Lattice constant c: calculated and measured

In4Br7 (R-3m)
- calculated, r2SCAN: 47.07 Å
- expt.: 46.577 Å (diffraction)

nevskite (BiSe) (P-3m1)
- calculated, r²SCAN+D3(BJ): 23.39 Å
- calculated, rev-vdW-DF2: 22.98 Å
- calculated, r²SCAN+rVV10: 23.39 Å
- calculated, PBE+D3(BJ): 22.64 Å
- expt.: 22.8 Å (nevskite)
- expt.: 22.84 Å (BiSe type)
- expt.: 22.9 Å (hP12, single crystal)

Mo6InS8 (R-3)
- calculated, PBEsol: 10.98 Å
- expt.: 10.68 Å (rhombohedral, hexagonal axes)

BaMg2Pb2 (P4/nmm)
- calculated, PBEsol: 12.22 Å
- expt.: 12.11 Å (CaBe2Ge2 type, X-ray diffraction)